Calculated properties

Q: What does DFT-HSE06 give for a niobium dopant on a molybdenum site (next to 12 Al) in Al10Cu2Mo3W (space group Cmmm, orthorhombic) (1 in 6)?
A: The electronic DOS in a window of about ±0.4 eV centered on the Fermi energy is 0.110 states/eV per atom.

In experiments on SrZnO2 (Pnma), the band gap is 3.95 eV (nanostructure, optical absorption edge).
Task: estimate the DFT-HSE06 result for a hydrogen dopant on an oxygen site (site 1 of 2) in SrZnO2 (strontium zinc oxide) (space group Pna2_1, orthorhombic) (1 in 16) (remark: doubtful: the cells may differ in a second way, such as a distortion that only some of them made, so their differences needn't come from the stated change).
Answer: theoretical maximum gap around the Fermi energy 3.248 eV

Task: estimate the DFT-r2SCAN result for a sodium dopant on a lanthanum site in m-lanthanum niobate (1 in 4).
Answer: total spin magnetic moment of the cell 2 μB and largest local magnetic moment (spin contribution) 0.281 μB

Task: estimate the DFT-PBEsol result for a germanium dopant on a niobium site in D022 NbPd3 (space group I4/mmm, tetragonal) (1 in 9).
Answer: electronic DOS in a window of about ±0.4 eV centered on the Fermi energy 0.495 states/eV per atom

Task: estimate the DFT-r2SCAN result for Cd2Hg2MgS5 (space group I-4m2, tetragonal).
Answer: mean atomic volume 25.1 A^3/atom

Q: What does r2SCAN+SOC give for a neutral Zn vacancy (site 3 of 3) in Rh3Zn2Al (space group Cmmm) (36-atom cell, from the pure elements) (remark: doubtful: it includes the strain energy of another functional's geometry)?
A: The ΔEf is 2.89 eV.

Task: estimate the HSE12s result for a (001)-oriented Ba2N3Ta surface (space group C2/c, monoclinic) (6.6 Å film).
Answer: VBM depth below vacuum 3.99 eV

Task: estimate the DFT (LDA) result for a neutral nitrogen antisite on the arsenic site (site 2 of 2) in Al2AsGaN2 (space group P3m1, trigonal) (48-atom cell).
Answer: electronic DOS in a window of about ±0.4 eV centered on the Fermi energy 0.101 states/eV per atom

Q: What does SevenNet-l3i5 (machine-learned potential) give for C2HfNTi2 (space group I4mm, tetragonal)?
A: The mean atomic volume is 11.0 A^3/atom.

Q: What does DFT-PBEsol give for the (11-20) surface of AuSb (space group R-3m) (6.1 Å film)?
A: The work function Φ is 4.68 eV.

Q: What does DFT-PBEsol give for Al2TiV (space group P4/mmm, tetragonal)?
A: The electronic DOS in a window of about ±0.4 eV centered on the Fermi energy is 0.780 states/eV per atom.

Task: estimate the DFT-PBEsol result for a germanium dopant on an indium site in fluorite-type AuIn2 (1 in 16).
Answer: electronic DOS in a window of about ±0.4 eV centered on the Fermi energy 0.329 states/eV per atom

Q: What does DFT-PBEsol give for the (100) surface of Ga3NP2 (space group I-4m2) (3.6 Å film)?
A: The spectral absorptance of the suspended film at a wavelength of 589 nm is 1.086 % and the spectral absorptance of the suspended film at a wavelength of 193 nm is 9.893 %.

Q: What does PET-MAD-S 1.6 (machine-learned potential) give for a copper dopant on a ruthenium site in Mo3Ru (space group Pm-3n, cubic) (1 in 8)?
A: The substitution energy is 0.84 eV.

Q: What does LAK give for AlMoTaW (space group I4/mmm, tetragonal) (remark: doubtful: it includes the strain energy of another functional's geometry)?
A: The energy of mixing ΔE_mix (reference states: Ta2WAl and Mo2WAl, both in space group P4/mmm) is 59.49 meV per atom.

Task: estimate the DFT-PBEsol result for a hafnium dopant on a tungsten site in FePt2W (space group P4/mmm, tetragonal) (1 in 8).
Answer: electronic DOS in a window of about ±0.4 eV centered on the Fermi energy 0.689 states/eV per atom, spin polarisation in the vicinity of the Fermi level -26.70 %, total spin magnetic moment of the cell 26.48 μB and largest local magnetic moment (spin contribution) 2.992 μB